First-principles data

Compound & Symmetry & System & Functional & Remark & Result & measured \\
\hline
clinopyroxene MgGeO$_3$ & - & Li on the Mg site (site 1 of 2), doped with 12.5% lithium & PBE & - & unit-cell edge length a 9.681 Å; unit-cell parameter b 9.137 Å; unit-cell edge length c 5.208 Å; average distance from the dopant site to its 6 nearest neighbors 2.144 Å; ΔV$_{atom}$/V$_{atom}$ -0.062 % & - \\
TiCo6Si3Ge3 & P3m1 & - & rSCAN & - & electronic density of states near the Fermi level (within about 0.4 eV) 0.540 states/eV per atom; spin polarization around the Fermi energy -3.12 %; highest spin moment of any atom 0.421 μ_B & - \\
MgZnGeO4 & Imma & - & SevenNet-0 (machine-learned potential) & - & formation enthalpy -2.0 eV atom⁻¹ & - \\
ilmenite-type LiAsO$_3$ & R-3, rhombohedral & F on the O site, 1 of 24 replaced & r2SCAN & - & theoretical max. energy gap near E$_F$ 2.429 eV; theoretical occupied-unoccupied gap 0.871 eV & - \\
fluorite-type LaH$_2$ (110) & - & 5.9 Å thick layer & LDA & - & E$_{vac}$ − E$_F$ 2.2 eV & - \\
osmium sulfide OsS$_2$ & Pnnm, orthorhombic & (100) surface, 9.0 Å thick layer & r2SCAN & - & E$_{vac}$ − E$_F$ 4.9 eV & - \\
hafnium titanium oxide HfTiO$_4$ & C2/m, monoclinic & - & PBEsol & - & separation of the closest pair of atoms 1.809 Å & - \\
aluminum gallium nitride AlGaN$_2$ & P3m1, trigonal & - & LDA & - & unit-cell edge length a 3.124 Å; unit-cell edge length c 5.061 Å & - \\
Ca8P2SbAsI4 & P-1 & - & LAK & doubtful: it includes the strain energy of another functional's geometry & enthalpy of mixing ΔH$_{mix}$ from the C2/m end members Ca$_4$PAsI$_2$ and Ca$_4$PSbI$_2$ 4.250 meV atom⁻¹ & - \\
gallium aluminum arsenide GaAlAs$_2$ & Cm, monoclinic & (010) surface, 10.1 Å thick layer & PBE & - & electron affinity 4.2 eV & - \\
lanthanum gallium scandium oxide LaGaSc$_2$O$_6$ & R3, rhombohedral & neutral H interstitial, 40-site supercell, all Δμ = 0 relative to the elemental phases & PBE & - & formation enthalpy 2.5 eV & - \\
intermetallic AgAl$_3$ (11-20) & P-6m2, hexagonal & 7.2 Å thick layer & PBEsol & - & theoretical band gap 0.0 eV & - \\
YMn₆Si₄Ge₂ & P6/mmm, No. 191 & - & MACE-MPA-0 (machine-learned potential) & - & formation enthalpy -0.4 eV atom⁻¹ & - \\
orthorhombic PdGe (010) & - & 7.2 Å thick layer & PBEsol & - & E$_{vac}$ − E$_F$ 4.5 eV & - \\
WSSe & R3m, rhombohedral & sheet, number of layers: 2 & SCAN & doubtful & VBM depth below vacuum 5.9 eV & - \\
HfTaNbC3 & Imm2 & (010) surface, 4.5 Å film & rev-vdW-DF2 & - & E$_{vac}$ − E$_F$ 3.6 eV & - \\
β-Co & - & - & PBEsol & - & mean atomic volume 10 Å3/atom & volume 11.13 Å³/atom (diffraction) \\
zuktamrurite (FeP$_2$) & - & (010) surface, 14.1 Å thick layer & PW91 & doubtful & VBM depth below vacuum 5.2 eV & - \\
barium titanium tin oxide Ba$_2$TiSnO$_6$ & Fm-3m, cubic & neutral Ba vacancy defect, 30-site supercell, all Δμ = 0 relative to the elemental phases & PBEsol & doubtful & formation enthalpy 9.2 eV & - \\
intermetallic LiHg$_3$ & P6$_3$/mmc, hexagonal & neutral Hg vacancy defect, 24-atom supercell, Hg-rich conditions & r2SCAN & - & formation enthalpy 0.4 eV & - \\
vanadium tungsten nitride VWN$_2$ & Imm2, orthorhombic & (100) surface, 5.7 Å thick layer & r2SCAN & - & electronic density of states near the Fermi level (within about 0.2 eV) 0.644 states/eV per atom & - \\
Sb$_2$SeTe$_2$ & R3m, rhombohedral & sheet, number of layers: 2 & HSE06@PBE & doubtful & electron affinity 3.9 eV & - \\
MnP-type NiSi (100) & Pnma, orthorhombic & 7.8 Å thick layer & LDA & doubtful: it includes the strain energy of another functional's geometry & γ$_{surf}$ 2.6 J/m^2 & - \\
Sn$_3$SiGe$_4$ & P3m1, trigonal & neutral Ge vacancy defect (site 3 of 4), 32-atom supercell & optB88-vdW & - & electronic density of states near the Fermi level (within about 0.4 eV) 0.214 states/eV per atom & - \\